zinc blende aluminum phosphide in F-43m (uniaxial [110] strain of -3%) was studied in PET-OMat-S (machine-learned potential), where its lowest optical phonon frequency at Γ (imaginary shown as negative) equals 428.9 cm⁻¹.
A 2D sheet of WSSe was studied in DFT-LDA, where its average in-plane Young's modulus of the sheet equals 138.1 N/m.
Within GFN1-xTB (tight binding), SnSi3 in R3m (remark: without LO-TO splitting) is found to have a highest-frequency Γ mode without LO–TO splitting of 458 cm⁻¹.
Within DFT (PBE), Mg2Cd3SeTe4 in Cm (with the lattice vectors of Mg2Zn3SeTe4) is found to have an electron effective mass m* of 0.12 m0.
ZnTe (zinc telluride) in Cmcm (with the lattice vectors of MnTe) was studied in DFT (PBEsol) (remark: doubtful), where its near-Fermi-level density of states (DOS, window half-width ≈ 0.4 eV) equals 0.241 states/eV per atom.
CsBaBr3 in Pnma was studied in PET-OMat-S (machine-learned potential), where its modulus of rigidity (Hill average) equals 4.99 GPa, its VRH-averaged elastic modulus E equals 13.31 GPa, its νH equals 0.333, its longitudinal sound speed in the polycrystalline material equals 2.364 km/s, its vt (polycrystal) equals 1.182 km/s and its θD^el equals 109.1 K.
Within SevenNet-0 (machine-learned potential), the mercury beryllium sulfide HgBe3S4 in Cm is found to have a modulus of rigidity (Hill average) of 31.03 GPa and a VRH-averaged elastic modulus E of 80.70 GPa.
TiZrCN in R3m was studied in rev-vdW-DF2 (remark: doubtful: it includes the strain energy of another functional's geometry), where its formation energy per atom equals -1.47 eV atom⁻¹.
Experimentally, Cd0.25Zn0.75S (alloy, P63mc) has a band gap of 3.2 eV (film, optical absorption). Within HSE06@PBE, ordered Cd0.25Zn0.75S in P3m1 (shear strain of +6.75% between the [0001] and [11-20] directions) is found to have a calculated energy gap of 2.45 eV.
ZnSO4 (zinc sulphate) in F-43m (1.5 GPa) was studied in vdW-DF-cx, where its calculated direct gap Eg,dir equals 4.448 eV.
Within PBE0@PBE, LiLuO2 in R-3m is found to have a calculated energy gap of 7.22 eV.
the cadmium mercury zinc telluride CdHgZn2Te4 in Cm (uniaxial strain ∥ [010]: +3%, transverse dimensions constant) was studied in PBE+D3(BJ) (remark: doubtful: the gap is so narrow that the bands may be inverted), where its hole effective mass mh* harmonically averaged over directions equals 0.077 m0.
Within AM05, SnSi7 in P-43m (+1% biaxial strain in the (001) plane) is found to have a strain-induced change in total energy of 1.907 meV per atom and a ⟨σ∥⟩ (tension positive) of 1.425 GPa.
Within LAK, PbBi intermetallic in P4/mmm is found to have a formation energy per atom of 0.13 eV atom⁻¹.
Within DFT (PBE), δ2-molybdenum mononitride (remark: doubtful) is found to have a Fermi-surface average of vF of 3.518 10⁵ m/s.
Measurements on NaBr (Fm-3m) at ambient pressure find a volume of 26.65 Å³/atom (305 K, diffraction). Within DFT (PBE), NaCl-type sodium bromide (3 GPa) is found to have a cell volume per atom of 24.7 Å³/atom.
the ruthenium cobalt nickel silicide RuCoNiSi6 in P3m1 was studied in optB86b-vdW (remark: doubtful: it includes the strain energy of another functional's geometry), where its formation energy per atom equals -0.35 eV atom⁻¹.
Within PW91, RhCo intermetallic in P6_3/mmc is found to have a magnetic moment of 1.10 μB/atom.
Cr3Si-type V3Pt was studied in r2SCAN meta-GGA, where its near-Fermi-level density of states (DOS, window half-width ≈ 0.2 eV) equals 1.336 states/eV per atom.
When Mg0.25Zn0.75O (alloy, wurtzite, P63mc) is measured, the band gap is 3.8 eV (film, 300 K, optical absorption). Within PBE0@PBE, MgZn3O4 in P3m1 (-1.2% biaxial strain in the (11-20) plane) is found to have a calculated energy gap of 3.75 eV.
cubic strontium stannate in Pm-3m (4 GPa) was studied in r2SCAN+SOC, where its electron effective mass m* equals 0.24 m0.
Fe3PtNi3 in R3m was studied in EAM (force field), where its cell volume per atom equals 11.7 Å³/atom.
Within r2SCAN meta-GGA, a 2D sheet of lead scandium telluride PbSc2Te4 is found to have a valence band maximum below the vacuum level of 5.62 eV.
Co2Ni in Cm (+2% uniaxial strain along [001]) was studied in vdW-DF-cx, where its near-Fermi-level density of states (DOS, window half-width ≈ 0.2 eV) equals 0.976 states/eV per atom, its spin polarization around the Fermi energy equals -68.52 % and its largest single-site spin moment (m_max) equals 1.625 Bohr magnetons.